At the r2SCAN+rVV10 level, Ba3AuI5 (space group P-6m2) shows a ΔH_f of -1.82 eV atom⁻¹. According to r2SCAN, Dy7As3Se6 (space group P-31m, trigonal) has a ΔH_f of -2.05 eV atom⁻¹. According to r2SCAN, K2Ba5Mg3H18 (space group R-3m, rhombohedral) has a ΔH_f of -0.47 eV atom⁻¹. According to r2SCAN, ScCo8Ru8InAl14 (space group P-4m2, tetragonal) has a ΔH_f of -0.58 eV atom⁻¹. At the r2SCAN level, diamond (carbon) shows a ΔH_f of 0.11 eV atom⁻¹. When it is measured, the formation enthalpy is 1.9 kJ/mol, or 0.0197 eV/atom (diamond, 298 K, calorimetry). According to r2SCAN+U, CaCu2O3 (space group Pmmn) has a ΔH_f of -1.62 eV atom⁻¹. At the r2SCAN level, Mg3Si8O19 (space group C2/c, monoclinic) shows a ΔH_f of -3.01 eV atom⁻¹. According to r2SCAN, Y2Nb3N (space group P4/nmm, tetragonal) has a ΔH_f of -0.57 eV atom⁻¹. According to PBEsol, Ho2ScRu2Si3 (space group Cmcm, orthorhombic) has a ΔH_f of -0.91 eV atom⁻¹. At the r2SCAN level, Gd4Ti3O12 (space group P21/c, monoclinic) shows a ΔH_f of -3.54 eV atom⁻¹. According to r2SCAN, NaCuAl2Si (space group I4/mmm, tetragonal) has a ΔH_f of -0.10 eV atom⁻¹. According to r2SCAN, KYZrO4 (space group Pmmn, orthorhombic) has a ΔH_f of -3.29 eV atom⁻¹. At the r2SCAN level, MgTi4S8 (space group F-43m, cubic) shows a ΔH_f of -1.56 eV atom⁻¹. At the r2SCAN level, KBaRhMoO6 (space group F-43m) shows a ΔH_f of -2.11 eV atom⁻¹. According to r2SCAN, Ca4UON4 (space group I4/m, tetragonal) has a ΔH_f of -1.83 eV atom⁻¹. According to HSE06, tricalcium tungstate (Ca3WO6) (space group R3, rhombohedral) has a ΔH_f of -2.83 eV atom⁻¹. In experiments on Ca3WO6 (P21/c), the formation enthalpy is -2930.5 kJ/mol (298 K). At the HSE06 level, ZnAl2GeP4 (space group I-42m, tetragonal) shows a ΔH_f of -0.51 eV atom⁻¹. At the r2SCANh level, ZnInAsTe (space group R3m, rhombohedral) shows a ΔH_f of -0.51 eV atom⁻¹. At the r2SCAN level, Co2PtN (space group Cmcm, orthorhombic) shows a ΔH_f of 0.10 eV atom⁻¹. At the r2SCAN level, Sc6Ni8Zn15 (space group Fm-3m, cubic) shows a ΔH_f of -0.37 eV atom⁻¹. At the r2SCAN level, Zr5AgIn3 (space group P63/mcm, hexagonal) shows a ΔH_f of -0.31 eV atom⁻¹. At the r2SCAN level, bixbyite indium(III) oxide (space group Ia-3, cubic) shows a ΔH_f of -1.85 eV atom⁻¹. When In2O3 (Ia-3) is measured, the formation enthalpy is -221.3 kcal/mol (298 K). At the revTPSS level, Ni3B (space group Pnma) shows a ΔH_f of -0.28 eV atom⁻¹. When Ni3B (Pnma) is measured, the formation enthalpy is -88.9 kJ/mol (orthorhombic, 298 K). According to HSE06, HfSiO4 (space group I41/amd) has a ΔH_f of -3.31 eV atom⁻¹. In the lab, HfSiO4 (I41/amd) shows a formation enthalpy of -2050 kJ/mol, or -3.542 eV/atom (powder, 298 K, drop solution calorimetry).